Computed values

Calculations on SrIrIn2 in Cmcm with r2SCAN yield a lattice parameter a of 4.365 angstrom, a unit-cell parameter b of 11.02 angstrom and a unit cell dimension c of 8.056 angstrom. Measurements on it find a = 4.348, b = 11.026, c = 7.986 Å (powder, X-ray diffraction, on the paper's own axes). Calculations on Mo3CAs in Cmcm with r2SCAN+D3(BJ)-ATM yield an average DOS within approximately ±0.4 eV of the Fermi level of 0.692 states/eV per atom. With mBEEF, we obtain for a (111)-oriented Co3Ni surface in Pm-3m (t_film = 8.0 Å) a magnetization M of 1.53 μ_B/atom. Calculations on CoPdSn2 in P-3m1 with PBEsol yield a lattice parameter a of 3.937 angstrom, a unit cell dimension c of 5.366 angstrom, a ρ of 9.286 g cm⁻³, an average nearest-neighbor distance ⟨dNN⟩ of 2.600 angstrom and a minimum interatomic distance of 2.572 angstrom. With HSE06, we obtain for the (110) surface of Ni4Si in I4/m (3.8 Å film) an average DOS within approximately ±0.2 eV of the Fermi level of 0.532 states/eV per atom. With r2SCAN, we obtain for MnP-type WP in Pnma a lattice parameter a of 5.733 angstrom, a unit-cell parameter b of 3.266 angstrom and a unit cell dimension c of 6.210 angstrom. Experiment gives it a = 5.732, b = 3.249, c = 6.225 Å (single crystal, 120 K, single-crystal XRD, on the paper's own axes). With r2SCAN, we obtain for bunsenite (NiO) (remark: not the ground state) a lattice parameter a of 4.189 angstrom. In experiments on it, a = 4.177 Å (undoped). With HSE06, we obtain for Mn substituting for Cr (site 1 of 2) in TiCrN2 in P-3m1 (1 in 12) (remark: not the ground state) a substitution energy E_sub of 0.70 eV. With HSE06, we obtain for a substitutional hafnium impurity at the titanium site (Hf_Ti) (next to 6 Al, 2 Cu and 4 Ti) in Ti6CuAl5 in Cmmm (substitution level 1/18) an average DOS within approximately ±0.4 eV of the Fermi level of 0.628 states/eV per atom. With DSH, we obtain for Ba2LaTaO6 in R-3 a calculated largest gap near EF of 6.184 eV and a calculated energy separation between the highest filled and lowest empty states of 6.184 eV. Calculations on a thin (100)-oriented layer of WRh2Cu (thickness ≈ 8 Å, indexed as {110} in the underlying tetragonal cell, Ag substituted for the outermost Cu) with PBEsol yield a calculated Eg of 0.00 eV. Calculations on a substitutional iron impurity at the copper site (Fe_Cu) in IrCuIn4 in Fmmm (substitution level 1/4) with PET-OMat-S (machine-learned potential) yield a substitution energy E_sub of 0.44 eV. With HSE06, we obtain for a (001)-oriented PdNi2P surface in Cmcm (t_film = 9.7 Å) a calculated Eg of 0.00 eV. Calculations on the (110) surface of Heusler ScCu2Ga in Fm-3m (8.6 Å film) with r2SCAN yield a surface formation energy of 1.52 J/m². Calculations on a thin (110)-oriented layer of SrCaSn (thickness: approx. 11 Å) with HSE06 yield a calculated Eg of 0.85 eV. Calculations on Sr2Mn2O5 in Pbam with PBEsol+DMFT (remark: not the ground state) yield a largest long-lived d-shell local moment in the paramagnetic state of 3.846 Bohr magnetons and a largest unscreened (instantaneous) d-shell local moment of 3.944 Bohr magnetons. Calculations on a (110)-oriented ScZrRuFe surface in F-43m (t_film = 6.7 Å) with HSE06 (remark: doubtful: it includes the strain energy of another functional's geometry) yield a surface formation energy of 1.50 J/m². Calculations on a sheet of GaAlSeS in P3m1 (4 layers) with PBEsol+D3 (remark: doubtful) yield a VBM depth below vacuum of 4.15 eV. With HSE06, we obtain for a substitutional tungsten impurity at the arsenic site (W_As) in TaAs in I41md (substitution level 1/18) a substitution energy E_sub of 4.76 eV. Calculations on the (100) surface of In3Al2P3As2 in Imm2 (8.2 Å film) with SCAN+rVV10 yield an E_vac − E_CBM of 4.01 eV. Calculations on a neutral oxygen vacancy (V_O) (next to 1 Zn) in CdZn3SnO6 in R3m (vs. pure elements, 33 atoms/cell) with PBEsol yield a formation energy of 2.75 eV. Calculations on a substitutional tantalum impurity at the vanadium site (Ta_V) in MgV2Ga4 in I4/mmm (substitution level 1/8) with PBEsol+DMFT (remark: doubtful: the result may owe much to the strain of another method's geometry) yield a largest long-lived d-shell local moment in the paramagnetic state of 0.738 Bohr magnetons and a largest unscreened (instantaneous) d-shell local moment of 2.062 Bohr magnetons. Calculations on a neutral phosphorus vacancy (V_P) (site 2 of 8) in In3Ga4AlP8 in Pm (32 atoms per supercell) with r2SCAN (remark: doubtful: the moment doesn't fit the electron count, so bands are partly filled on this k-mesh) yield a net spin magnetisation per cell of 0.770 Bohr magnetons and a max. atomic spin moment ms of 0.099 Bohr magnetons. With r2SCAN+D4, we obtain for a neutral Cs vacancy (11-fold site) in Cs3CdBr5 in I4/mcm (36-atom cell) a net spin magnetisation per cell of 1 Bohr magnetons and a max. atomic spin moment ms of 0.293 Bohr magnetons. Calculations on a substitutional sodium impurity at the arsenic site (Na_As) (6-fold site) in As2Se3 in C2/m (substitution level 1/12) with MS2 yield a calculated largest gap near EF of 0.929 eV and a calculated energy separation between the highest filled and lowest empty states of 0.000 eV. In experiments on undoped As2Se3 (amorphous), the optical gap is 1.8 eV (bulk glass). With r2SCAN, we obtain for a substitutional sodium impurity at the calcium site (Na_Ca) (4-fold site) in Ca3SnF2 in Cmcm (substitution level 1/12) a lattice parameter a of 9.024 angstrom, a unit-cell parameter b of 11.39 angstrom, a unit cell dimension c of 5.328 angstrom, an average distance from the impurity site to the 4 nearest atoms of 2.302 angstrom and a lattice volume change on a per-atom basis of -0.169 %. Calculations on the (11-20) surface of AcTlSe2 in R-3m (4.5 Å film) with sX-LDA yield a VBM depth below vacuum of 5.10 eV. Calculations on Rb2SSe2 in Cmc21 with PBEsol+D3(BJ) (remark: doubtful: it includes the strain energy of another functional's geometry) yield a heat of formation of -0.82 eV per atom. With SevenNet-0 (machine-learned potential), we obtain for a neutral germanium vacancy (V_Ge) (site 5 of 5) in Ge4Si3 in I-4m2 (in the silicon-rich limit, using a cell of 70 atoms) a formation energy of 0.76 eV. With r2SCAN, we obtain for a neutral aluminum vacancy (V_Al) in AlNbCN in P3m1 (36 atoms per supercell) an average DOS within approximately ±0.4 eV of the Fermi level of 0.320 states/eV per atom. With PBEsol, we obtain for a (110)-oriented β-TaNO surface in P21/c (t_film = 3.5 Å) an E_vac − E_CBM of 4.04 eV. Calculations on a (0001) film of BaMo3Te3 (about 11 Å thick) with HSE06 yield a calculated Eg of 0.00 eV.